Computed values

Task: estimate the GGA-PBE result for CoB (#63) (remark: without LO-TO splitting).
Answer: highest phonon wavenumber at q = 0 (without LO–TO splitting) 683 1/cm

Q: What does PET-OMat-S (machine-learned potential) give for RbScO2 (R-3m) (remark: without LO-TO splitting)?
A: The highest phonon wavenumber at q = 0 (without LO–TO splitting) is 501 1/cm.

Q: What does GGA-PBE give for IrCuAl2 (P4/mmm) (remark: without LO-TO splitting)?
A: The highest phonon wavenumber at q = 0 (without LO–TO splitting) is 379 1/cm.

Task: estimate the PET-MAD-S 1.6 (machine-learned potential) result for B2 TiZn (under biaxial strain of -1.6% in the (001) plane) (remark: without LO-TO splitting).
Answer: highest phonon wavenumber at q = 0 (without LO–TO splitting) 227 1/cm

Task: estimate the GGA-PBE result for zinc blende CuCl (#216) (uniaxial strain ∥ [110]: +1.5%) (remark: without LO-TO splitting).
Answer: highest phonon wavenumber at q = 0 (without LO–TO splitting) 136 1/cm
As measured, unstrained CuCl (F-43m) has a highest zone-centre phonon of 173 cm⁻¹ (single crystal, 80 K, Raman).

Task: estimate the PET-OMat-S (machine-learned potential) result for a sheet of TiGePTe2 (remark: without LO-TO splitting).
Answer: highest phonon wavenumber at q = 0 (without LO–TO splitting) 275 1/cm

Task: estimate the r²SCAN result for a two-dimensional structure of TiSnSe₄ (under an in-plane biaxial strain of +1.5%) (remark: without LO-TO splitting).
Answer: highest phonon wavenumber at q = 0 (without LO–TO splitting) 265 1/cm

Q: What does GGA-PBE give for wurtzite AlSb (under biaxial strain of +1.2% in the (112̄0) plane) (remark: without LO-TO splitting)?
A: The highest phonon wavenumber at q = 0 (without LO–TO splitting) is 304 1/cm.
Measurements on unstrained AlSb (F-43m) find a highest zone-centre phonon of 319 cm⁻¹ (infrared reststrahlen reflectivity).

Task: estimate the r²SCAN result for OsO₃ (#221) (remark: without LO-TO splitting).
Answer: highest phonon wavenumber at q = 0 (without LO–TO splitting) 727 1/cm

Task: estimate the MACE-MPA-0 (machine-learned potential) result for GeBi₂Te₄ (#119) (remark: without LO-TO splitting).
Answer: highest phonon wavenumber at q = 0 (without LO–TO splitting) 107 1/cm
As measured, GeBi2Te4 (R-3m) has a highest zone-centre phonon of 152 cm⁻¹ (single crystal, 300 K, Raman scattering).

Task: estimate the GGA-PBEsol result for A7 Sb (under biaxial strain of -0.5% in the (0001) plane) (remark: without LO-TO splitting).
Answer: highest phonon wavenumber at q = 0 (without LO–TO splitting) 140 1/cm
When unstrained Sb (rhombohedral beta-phase (grey arsenic type), R-3m) is measured, the highest zone-centre phonon is 149.2 cm⁻¹ (Raman spectroscopy).

Q: What does GGA-PBE give for Ir₁₁Ni (#187) (under 2 GPa pressure) (remark: without LO-TO splitting)?
A: The highest phonon wavenumber at q = 0 (without LO–TO splitting) is 248 1/cm.

Task: estimate the GGA-PBE result for Li₃Sb (#225) (under biaxial strain of -1.2% in the (111) plane) (remark: without LO-TO splitting).
Answer: highest phonon wavenumber at q = 0 (without LO–TO splitting) 348 1/cm

Q: What does GFN1-xTB (tight binding) give for CuPt-ordered Ga2PAs (R3m) (+1.5% uniaxial strain along [11-20]) (remark: without LO-TO splitting)?
A: The highest phonon wavenumber at q = 0 (without LO–TO splitting) is 303 1/cm.

Task: estimate the GGA-PBEsol result for Ba2AlTaO6 (P4/mmm) (-1% biaxial strain in the (001) plane) (remark: without LO-TO splitting).
Answer: highest phonon wavenumber at q = 0 (without LO–TO splitting) 681 1/cm

Task: estimate the GGA-PBE result for 4H-ZnS (under biaxial strain of -1.6% in the (0001) plane) (remark: without LO-TO splitting).
Answer: highest phonon wavenumber at q = 0 (without LO–TO splitting) 331 1/cm
Measurements on unstrained ZnS (F-43m) find a highest zone-centre phonon of 278 cm⁻¹ (at 16 K, by Raman scattering).